Compound  Symmetry  Case  experimental value  Theory  Remark  Result
BeGeP2  I-42d  -  -  r2SCANh  -  net moment 0.00 μB per atom
TaGe2  P6222  compare: mixture  volume = 15.79 Å³/atom (diffraction)  DFT-PBEsol  -  volume in PBEsol 15.81 Å³ per atom; formation energy in PBEsol -0.322 eV per atom
Bi₂SeS₂  Pnma  -  -  HSE06+D3  -  volume 24.9 Å³ per atom
YCu₂ScTe₄  P2/m  -  -  r2SCAN+rVV10  -  net moment 0.00 μB per atom
MgZn2P2  P-3m1  -  -  DFT-HSE06  -  theoretical band gap 1.24 eV
low cristobalite (SiO₂)  -  -  -  DFT-r2SCAN  -  reflectance at 58.4 nm by TDDFT 7.6 %; reflectance at 30.4 nm by TDDFT 0.43 %; depth of absorption at 58.4 nm by TDDFT 9.3 nm; depth of absorption at 30.4 nm by TDDFT 27.7 nm
Hf₆O(21̄1̄3) surface  R3̄  -  -  DFT-r2SCAN  -  surface energy 2.13 J/m²
cubic CdS  F4̄3m  temperature: 300, bands: hse06, carriers: holes, doping: 19  -  r2SCAN's bands fitted to HSE06's (with spin-orbit coupling)  -  band gap of the bands used, in HSE06 with spin-orbit coupling 2.12 eV
Zr2Cd3  I4/mmm  -  -  DFT-r2SCAN  the magnetic order is undecided  net moment 0.29 μB per atom
Sr₂Ca₂As₂O  I4/mmm  -  -  r2SCAN+rVV10  -  density 4.12 g/cm³; energy above competing phases -82 meV/atom; cohesive energy 4.48 eV/atom
Sn₂GeO₆  P4₂/mnm  -  -  DFT-r2SCAN  -  net moment 0.00 μB per atom
Na₃FeO₃  P2₁/c  -  -  DFT-r2SCAN  -  net moment 0.00 μB per atom